Calculated properties

Formula  Symmetry  Case  measured  Method  Remark  Result
K2ZrGe2O7  C2/c  (001) surface, another cut  -  r2SCAN+rVV10  -  surface energy γ 1.18 J/m^2
BiAl₂SbO₆  #81  -  -  r2SCAN  -  formation energy -2.31 eV atom⁻¹
VO[BO2F(OH)]  P-1  -  -  r2SCAN+U+rVV10  -  mass density 2.62 g/cm^3; signed distance to the hull of all other phases (positive above) 98 meV atom⁻¹
fluorite cadmium(II) fluoride  -  -  smallest direct gap = 8.7 eV  HSE06  -  calculated smallest direct gap 5.80 eV
LiIn₅Se₄S₄  #111  -  -  r2SCAN+rVV10  -  mass density 4.64 g/cm^3; signed distance to the hull of all other phases (positive above) 39 meV atom⁻¹; crystal binding energy relative to isolated atoms 3.51 eV atom⁻¹
rock-salt tin(II) sulfide  #225  -  volume = 24.39 Å³/atom (diffraction)  r2SCAN+rVV10  -  cell volume per atom 24.1 A^3/atom
Ca₄Ta₂O₉(102̄) slab  #14  -  -  r2SCAN  -  surface energy γ 1.23 J/m^2
WNiB  #189  -  -  r2SCAN  -  net magnetization 0.00 μB/atom
VWO₅  #2  -  -  r2SCAN+U  the magnetic order is undecided  largest site-resolved magnetic moment 0.71 Bohr magnetons; saturation magnetisation μ_0M_s 0.13 T; lowest energy among non-FM spin configurations, referenced to FM 0.5 meV per magnetic atom
Cs₄Mn₁₅S₂₁  #12  -  -  r2SCAN  -  modulus of rigidity (G) 24 GPa; Young's modulus 63 GPa
Li₃NdAs₂  #164  -  -  G0W0 with the Wannier-Mott model (from r2SCAN)  with the binding by the Wannier-Mott model  energy of the lowest-lying direct excitonic state at the G₀W₀+BSE level 1.65 eV
AgZn₆AlTe₂S₆  #8  -  -  r2SCAN's bands and phonons, by Fröhlich's formula  -  dimensionless Fröhlich carrier–phonon coupling (greater of αe and αh, r²SCAN phonons) 1.0
AgInGeS₄(101) slab  #82  -  -  r2SCAN  -  surface energy γ 0.47 J/m^2
RbCd2AlTe4  I-42m  (100) surface  -  r2SCAN+rVV10  -  surface energy γ 0.24 J/m^2
CoGa₃O₆  #11  -  -  r2SCAN  -  cell volume per atom 10.1 A^3/atom
NbNi₆Al  #225  -  -  r2SCAN  -  net magnetization 0.00 μB/atom
LiGaZrSn₂Ta₂O₁₃  #20  -  -  HSE06  -  cell volume per atom 11.2 A^3/atom
HfHg  #123  -  -  r2SCAN  -  net magnetization 0.00 μB/atom
Cd₄Te₃Se(110) slab  #31  -  -  r2SCAN  -  IP 5.72 eV
PaSiSe  I4/mmm  -  -  r2SCAN  -  mass density 8.75 g/cm^3; signed distance to the hull of all other phases (positive above) -26 meV atom⁻¹; crystal binding energy relative to isolated atoms 5.63 eV atom⁻¹; N(EF) 0.86 per eV per atom
CuScS₂(101̄) slab  #12  -  -  r2SCAN  -  surface energy γ 0.38 J/m^2
KCu₁₅InGa₈Al₇Te₃₂  #1  -  -  HSEsol  -  formation energy -0.42 eV atom⁻¹
CaTiTeO₆(110) slab  #33  -  -  r2SCAN  -  surface energy γ 1.24 J/m^2
HgBe₇Te₈  #111  -  -  r2SCAN  -  mass density 5.54 g/cm^3; crystal binding energy relative to isolated atoms 3.23 eV atom⁻¹
Fe₁₀Ga₃Sb₄  #176  -  -  r2SCAN  -  weighted surface energy of the Wulff shape 1.03 J/m^2; Wulff area fraction of the main facet family 53 %; flatness of the equilibrium crystal habit 1; elongation of the equilibrium crystal shape 1.34; equilibrium morphology sphericity 0.92; formation energy E_f of 5 nm NPs 0.153 eV atom⁻¹
Ta₃Se₂  #139  -  -  r2SCAN+D4  -  cell volume per atom 19.7 A^3/atom
Tl₂WO₆  #150  -  -  r2SCAN  -  calculated electronic band gap 1.36 eV
BaSrIrTaO₆  #216  -  -  r2SCAN  -  mass density 8.83 g/cm^3; crystal binding energy relative to isolated atoms 6.26 eV atom⁻¹
KLa₂PTe₂  #164  -  -  the study of doping limits (r2SCAN+rVV10, against HSE06's band edges)  -  E_pin(p-type) − E_VBM 0.52 eV; n-type pinning energy below the CBM -0.81 eV
Ba₄MgTeO₈  #65  -  -  r2SCAN+rVV10  -  modulus of rigidity (G) 47 GPa; Young's modulus 123 GPa
Pt9ZnAl17  I-4m2  -  -  r2SCAN  -  modulus of rigidity (G) 41 GPa; Young's modulus 113 GPa
BaSr₄O₅  #194  -  -  r2SCAN+rVV10  -  mass density 5.36 g/cm^3; signed distance to the hull of all other phases (positive above) 6 meV atom⁻¹; crystal binding energy relative to isolated atoms 5.42 eV atom⁻¹